DFT results

Calculations on the (100) surface of theta-Al2O3 in C2/m (5.8 Å film) with DFT-PBEsol yield an ionization energy of 7.0 eV.
With SevenNet-l3i5 (machine-learned potential), we obtain for α-gallium sesquioxide in #167 a volume of 10 Å³/atom. In experiments on Ga2O3 (C2/m), the volume is 10.44 Å³/atom (273 K, diffraction).